PBEsol gives Hg₆S₂Se₃Te in P3m1, trigonal a shear modulus (Hill average) of 13.82 GPa, a Young's modulus (Hill average) of 38.02 GPa, an elastic constant C11 of 69.98 GPa, an elastic constant C12 of 44.59 GPa, an elastic constant C13 of 36.63 GPa and an elastic constant C33 of 83.49 GPa.
r2SCAN gives CsRbLiRhBr₆ in P3m1, trigonal (under biaxial strain of -1.5% in the (112̄0) plane) a static permittivity of 7.4.
r2SCAN+rVV10 gives MnF3 in Pm-3m a volume of 13.9 Å³ per atom. Experimentally, MnF3 (C2/c) has a volume of 12.55 Å³/atom (diffraction).
CHGNet 0.3.0+D3(BJ) (machine-learned potential) predicts that α-bismuth sesquioxide (under biaxial strain of +1.6% in the (001) plane) (remark: doubtful: it relaxed to a cell whose proportions differ from the given one's by over 8%) has an energy relative to the unstrained cell of 2.157 meV/atom and a mean in-plane stress, positive in tension of 1.268 GPa.